DFT results

An atomically thin sheet of tin(IV) sulfide (SnS2) (under an in-plane biaxial strain of +3%) was studied in PW91, where its energy relative to the unstrained cell equals 17.65 meV/atom and its mean in-plane stress, positive in tension equals 2.192 N/m.

Within PBEsol, KInP2S7 (C2, monoclinic) is found to have a lattice constant a of 8.759 Å, a lattice constant b of 9.974 Å, a lattice constant c of 6.318 Å, a density of 2.688 g/cm³, a mean distance to the nearest neighbour of 2.204 Å and a β of the conventional cell of 99.69 °. In experiments on it, a = 8.751, b = 9.969 Å (X-ray diffraction, on the paper's own axes). In experiments on KInP2S7 (phase not stated), the density is 2.686 g/cm³ (single crystal, calculated from X-ray cell).